First-principles data

PBEsol gives a neutral Ag interstitial defect in IGZO [R3m, #160] (relative to the pure elements, supercell of 28 atoms) an energy of formation of 4.59 eV. HSE06 gives PdCuSn₂(11-20) surface [P-3m1, #164] (4.1 Å thick film) (remark: doubtful) a work function of 4.44 eV. PBEsol gives fcc neptunium dihydride(111) surface (11.8 Å thick film) (remark: not the ground state) a DOS within ~0.2 eV of E_F of 1.562 states/eV per atom, a spin polarisation of the electronic states near the Fermi level of 79.33 % and a largest single-site spin moment (m_max) of 3.037 Bohr magnetons. r2SCAN predicts that CaRhIrSn₂(100) surface [P4/nmm, #129] (4.4 Å thick film) has an average nearest-neighbor distance of 2.703 angstrom, a film thickness (nucleus to nucleus) of 3.457 angstrom and a minimum distance between any two atoms of 2.613 angstrom. PBEsol gives ordered AgInS₀.₅TeSe₀.₅ [C2, #5] a shear sound speed (polycrystalline) of 1.555 km/s and a Debye temperature (elastic) of 169.7 K. PBEsol gives iron dititanate(001) surface [Cmcm, #63] (10.0 Å thick film) an ionization potential of 3.92 eV. r2SCAN predicts that Ti₅Ge₃N [P6₃/mcm, #193] has a lattice parameter a of 7.495 angstrom and a c-axis length of 5.241 angstrom. HLE17 gives a N atom occupying a S lattice site (next to 2 S) in KTlS₃ [Cc, #9] (1/18 substitution) a net μ_spin per cell of 1.004 Bohr magnetons and a largest single-site spin moment (m_max) of 0.482 Bohr magnetons. r2SCAN gives a neutral Ir vacancy in Ir2ZnGa [Fm-3m] (32-atom cell, from the pure elements) (remark: doubtful) an energy of formation of 0.97 eV. LDA gives L12 TiRh₃(111) surface (11.0 Å thick film) a work function of 5.03 eV. r2SCAN gives a neutral Rh antisite on the Y site in YRh₂Sn [P6₃/mmc, #194] (32 atoms per supercell) an average displacement of first-nearest-neighbor atoms away from the defect site of -0.154 angstrom and a largest host-atom relaxation distance of 0.174 angstrom. HSE06 gives the (100) surface of AgHg2BSe4 [I-4] (11.5 Å film) an ionization potential of 5.97 eV. HSE06 gives a Cd atom occupying an Ag lattice site in AgHg₂GaS₄ [I-42m, #121] (1/4 substitution) (remark: doubtful: it includes the strain energy of another functional's geometry) a substitution energy of 0.14 eV. BEEF-vdW predicts that a Sn atom occupying an Al lattice site (next to 4 As) in Ga₅Al₂As₆Sb [R3m, #160] (1/6 substitution) has a computed energy separation between the highest filled and lowest empty states of 0.000 eV. mBEEF predicts that Ru substituting for Sn in CaSnO3 [R-3] (1 in 8) (remark: doubtful) has a computed widest gap in the density of states around E_F of 1.058 eV. Experiment gives undoped CaSnO3 (R-3) a band gap of 4.4 eV (powder, optical absorption). r2SCAN predicts that Ca2SnBi4 [I4/mmm] has a DOS within ~0.4 eV of E_F of 0.441 states/eV per atom. r2SCAN predicts that the (11-20) surface of Pd2AuSi4 [R-3m] (9.7 Å film) has a DOS within ~0.2 eV of E_F of 0.340 states/eV per atom. PBEsol predicts that ordered Pt₂Ge₀.₂Si₀.₈ [C2/m, #12] has a DOS within ~0.4 eV of E_F of 0.263 states/eV per atom. PBEsol predicts that scandium arsenate [P2₁/c, #14] has an enthalpy of formation of -2.28 eV per atom. HSE06 predicts that an Ag atom occupying a Cu lattice site in MgCu₂SnS₄ [I-42m, #121] (12.5% Ag doping) has a lattice parameter a of 5.575 angstrom, a c-axis length of 10.95 angstrom, a mean dopant–neighbour distance over the 4 closest atoms of 2.522 angstrom and a volumetric strain based on volume per atom of 1.765 %. PBEsol+DMFT predicts that a (110) film of Ti3W2Zn (about 9 Å thick) has a computed E_gap of 0.00 eV. PBEsol+DMFT predicts that Ge substituting for Mn in B2 NiMn [Pm-3m] (1 in 16) has a largest screened d-shell local moment in the paramagnetic phase of 3.654 Bohr magnetons and a max. d-shell μ_inst of 3.784 Bohr magnetons. optB86b-vdW predicts that Pd₃Ag₂Sn(010) surface [Cmmm, #65] (18.4 Å thick film) has a computed E_gap of 0.00 eV. r2SCAN+rVV10 predicts that a neutral Al-site vacancy (next to 9 Al, 1 Co and 4 Ru) in RuCo₃CuAl₃ [P4mm, #99] (relative to the pure elements, supercell of 32 atoms) (remark: doubtful: it includes the strain energy of another functional's geometry) has an energy of formation of 2.98 eV. PBEsol gives Cl substituting for S in RhBiS2 [R-3m] (1 in 14) a DOS within ~0.4 eV of E_F of 0.242 states/eV per atom. HSE06 predicts that a thin (001)-oriented layer of molybdenum (around 8 angstroms thick, outermost molybdenum swapped out for niobium) has a DOS within ~0.2 eV of E_F of 0.687 states/eV per atom. PET-OMat-S (machine-learned potential) gives a neutral Co antisite on the Al site in Hf₃RhCoCuAl₃ [P-6, #174] (relative to the pure elements, supercell of 27 atoms) an energy of formation of 0.88 eV. r2SCAN+D3(BJ) gives a sheet of ScBiSb2Se6 [Cm] (2 layers) (remark: doubtful) a conduction band minimum below the vacuum level of 4.35 eV. BEEF-vdW gives La₂NiGa₈ [Cmmm, #65] a DOS within ~0.4 eV of E_F of 0.433 states/eV per atom. LDA predicts that a Sn atom occupying a Zr lattice site (site 2 of 4) in Zr₄NbC₂N₃ [R3m, #160] (25% Sn doping) has a DOS within ~0.4 eV of E_F of 0.221 states/eV per atom. PET-OMAD-S (machine-learned potential) predicts that an As atom occupying a Si lattice site in V₃C₂Si [P6₃/mmc, #194] (1/8 substitution) has a substitution energy of 0.34 eV. r2SCAN gives Nb₂TiVO₈(100) surface [Imm2, #44] (10.0 Å thick film) (remark: doubtful: a label or description may not fit the structure that was computed) an average nearest-neighbor distance of 1.916 angstrom, a film thickness (nucleus to nucleus) of 9.231 angstrom and a minimum distance between any two atoms of 1.794 angstrom.